Computed values

| Compound | Symmetry | Method | Bulk modulus B [GPa] | experiment |
|---|---|---|---|---|
| FeCoNi2B2 | Fmm2 | r²SCAN | 257 | - |
| AgBr | P63/mmc | r²SCAN+rVV10 | 51 | AgBr (rock salt, Fm-3m): bulk modulus = 40.5 GPa (single crystal, 300 K, adiabatic, from single-crystal elastic constants, ultrasonic pulse) |
| V2Pd7Te2 | Amm2 | GGA-PBEsol | 133 | - |
| TaMn4Al4Si6 | I4/mmm | r²SCAN | 186 | - |
| Fe2O3 | C2/m | r²SCAN+U+rVV10 | 166 | Fe2O3 (corundum type (alpha), R-3c): bulk modulus = 202.7 GPa (ceramic, ultrasonic) |
| Na4WO5 | P-1 | r²SCAN | 67 | - |
| LaNdMn2As2Te2 | P21/m | r²SCAN+rVV10 | 60 | - |
| Fe6CoRh5 | Immm | r²SCAN | 210 | - |
| Ta3Fe6GaSn2 | Immm | r²SCAN | 161 | - |
| Cr3Ni3C | Fd-3m | r²SCAN | 169 | - |
| AlOsO4 | P-421m | r²SCAN | 249 | - |
| Mn3FeIr2 | Imma | r²SCAN | 171 | - |